| Formula | Symmetry | Case | Method | Remark | Result | experiment |
|---|---|---|---|---|---|---|
| perovskite strontium ferrate(IV) | - | spins up-up-down | r2SCAN meta-GGA | - | calculated E_g 0.00 eV | SrFeO3 (Pm-3m): band gap 0.0 eV (film, ellipsometry) |
| MgBa₄O₅ | I4/m | - | SCAN+rVV10 | doubtful | effective mass of electrons 0.72 m₀ | - |
| NiCoZr₂Sb₂ | P4̄m2 | - | vdW-DF3-opt2 | - | density of states N(E) averaged over approximately E_F ± 0.2 eV 0.451 states/eV per atom | - |
| Ga₈As₃Sb₅ | P3m1 | +0.75% shear strain between [11-20] and [1-100] | r2SCAN meta-GGA | - | average nearest-neighbor distance 2.547 Å; shortest Sb–X distance (X in the first shell) 2.606 Å; longest Sb–X distance (X = first-shell neighbor) 2.673 Å | - |